DFT results

1. Ba2MgGe2O7 in P-421m: DFT-PBEsol calculated largest E_g near the Fermi energy 3.714 eV, calculated energy of the lowest unoccupied state relative to the highest occupied state 3.714 eV
2. Sr2Sb in I4/mmm, no. 139, substitutional lead on the antimony site (Pb_{Sb}), site fraction 1/10: DFT-r2SCAN calculated largest E_g near the Fermi energy 0.422 eV, calculated energy of the lowest unoccupied state relative to the highest occupied state 0.000 eV
3. rhombohedral MoS2, substitutional germanium on the molybdenum site (Ge_{Mo}), site fraction 1/16: DFT (LDA) calculated largest E_g near the Fermi energy 0.856 eV, calculated energy of the lowest unoccupied state relative to the highest occupied state 0.000 eV
4. Pb3Mn3P2TeO14 in P321, neutral Te-on-Pb antisite, 46-atom cell: DFT-PBEsol (remark: not the ground state) calculated largest E_g near the Fermi energy 0.947 eV, calculated energy of the lowest unoccupied state relative to the highest occupied state 0.947 eV
5. ScAgSe2 in R3m, no. 160, neutral interstitial selenium (Se_{i}), 28-atom supercell: DFT-PBEsol calculated largest E_g near the Fermi energy 0.739 eV, calculated energy of the lowest unoccupied state relative to the highest occupied state 0.739 eV
6. Na2MnNiO4 in P2/m, no. 10, neutral manganese-site vacancy (V_{Mn}), 32-atom supercell: DFT-r2SCAN calculated largest E_g near the Fermi energy 0.453 eV, calculated energy of the lowest unoccupied state relative to the highest occupied state 0.453 eV
7. Mg2BiPO6 in Cmcm, no. 63, substitutional germanium on the phosphorus site (Ge_{P}), site fraction 1/4: DFT-HSE06 calculated largest E_g near the Fermi energy 3.041 eV, calculated energy of the lowest unoccupied state relative to the highest occupied state 1.785 eV, total spin moment per cell 1 μ_B, max. atomic spin moment m_s 0.736 μ_B
8. SbTaO4 in Pnna, Sn substituting for Ta, 1 in 8: DFT-HSE06 calculated largest E_g near the Fermi energy 3.913 eV, calculated energy of the lowest unoccupied state relative to the highest occupied state 0.000 eV [measured: undoped SbTaO4 (Pna21): band gap 3.7 eV (powder, diffuse reflectance)]
9. Cs3K2AgSb2 in R-3m, Cd substituting for Ag, 1 in 4: DFT-HSE06 calculated largest E_g near the Fermi energy 1.137 eV, max. atomic spin moment m_s 0.031 μ_B
10. Cs2Y2S3Te in P3m1, neutral Cs interstitial, 32-atom cell: DFT-HSE06 calculated largest E_g near the Fermi energy 1.787 eV, calculated energy of the lowest unoccupied state relative to the highest occupied state 0.000 eV
11. stannite Cu2ZnGeSe4 in I-42m, no. 121, substitutional sodium on the copper site (Na_{Cu}), site fraction 1/8: DFT-HSE06 (remark: doubtful) calculated largest E_g near the Fermi energy 0.939 eV [measured: undoped Cu2ZnGeSe4 (I-4): band gap 1.38 eV (powder, diffuse reflectance)]
12. M-type GdTaO4: HISS calculated largest E_g near the Fermi energy 6.462 eV, calculated energy of the lowest unoccupied state relative to the highest occupied state 6.462 eV, max. atomic spin moment m_s 6.938 μ_B
13. Al2S2ClBr in Cm, no. 8, substitutional tellurium on the sulfur site (Te_{S}) (site 2 of 2), site fraction 1/12: DD-r2SCANH calculated largest E_g near the Fermi energy 5.558 eV, calculated energy of the lowest unoccupied state relative to the highest occupied state 5.558 eV
14. AgC4N3 in Ima2, no. 46: HSE06+D3(BJ) calculated largest E_g near the Fermi energy 4.720 eV, calculated energy of the lowest unoccupied state relative to the highest occupied state 4.720 eV
15. GeS2 in P42/nmc, no. 137, substitutional bismuth on the germanium site (Bi_{Ge}), site fraction 1/8: DD-PBE0 calculated largest E_g near the Fermi energy 1.186 eV, calculated energy of the lowest unoccupied state relative to the highest occupied state 0.000 eV [measured: undoped GeS2 (amorphous, glass): optical gap 3.2 eV (approximate)]
16. CaPbSn2O6 in Amm2, no. 38, neutral oxygen-site vacancy (V_{O}) (site 2 of 4), 30-atom supercell: DFT-HSE06 calculated largest E_g near the Fermi energy 2.474 eV, calculated energy of the lowest unoccupied state relative to the highest occupied state 2.474 eV
17. HfSnS2Se2 in P-3m1, no. 164, substitutional bismuth on the tin site (Bi_{Sn}), site fraction 1/4: HSE06+D3(BJ) (remark: doubtful: the moment doesn't fit the electron count, so bands are partly filled on this k-mesh) calculated largest E_g near the Fermi energy 0.273 eV, calculated energy of the lowest unoccupied state relative to the highest occupied state 0.000 eV, total spin moment per cell 0.500 μ_B, max. atomic spin moment m_s 0.077 μ_B
18. ScAgSnS4 in Imma, no. 74: DFT-HSE06 calculated largest E_g near the Fermi energy 0.925 eV, calculated energy of the lowest unoccupied state relative to the highest occupied state 0.925 eV
19. BiSbTe3 in Pmn21, no. 31: HSE06+D3(BJ) calculated largest E_g near the Fermi energy 0.868 eV, calculated energy of the lowest unoccupied state relative to the highest occupied state 0.868 eV
20. Mg3ZnO4 in Imm2, no. 44, neutral oxygen-site vacancy (V_{O}) (site 1 of 3), 32-atom supercell: DFT-PBEsol calculated largest E_g near the Fermi energy 1.943 eV, calculated energy of the lowest unoccupied state relative to the highest occupied state 1.943 eV
21. B2PAs in Cm, no. 8, substitutional selenium on the phosphorus site (Se_{P}), biaxially strained by +1.2% in the (10-10) plane ({211} in cubic notation), substituted fraction 1/9: GFN1-xTB (tight binding) calculated largest E_g near the Fermi energy 1.550 eV, calculated energy of the lowest unoccupied state relative to the highest occupied state 0.000 eV
22. MgCdZn5O7 in R3m, no. 160, neutral cadmium-on-zinc antisite (Cd_{Zn}) (site 3 of 5), 42-atom supercell: BEEF-vdW calculated largest E_g near the Fermi energy 0.651 eV, calculated energy of the lowest unoccupied state relative to the highest occupied state 0.651 eV
23. MgInCl3 in Pm-3m, no. 221, neutral magnesium-on-indium antisite (Mg_{In}), 40-atom supercell: M06-2X (remark: doubtful: the cell's symmetry or starting geometry may have kept it from a lower structure) calculated largest E_g near the Fermi energy 4.203 eV, calculated energy of the lowest unoccupied state relative to the highest occupied state 4.203 eV, total spin moment per cell 1 μ_B, max. atomic spin moment m_s 0.261 μ_B
24. Na4MgGe2Se6 in C2: GW (G₀W₀@HSE06) calculated largest E_g near the Fermi energy 3.751 eV, calculated energy of the lowest unoccupied state relative to the highest occupied state 3.751 eV [measured: band gap 2.53 eV (UV-vis-NIR diffuse reflectance)]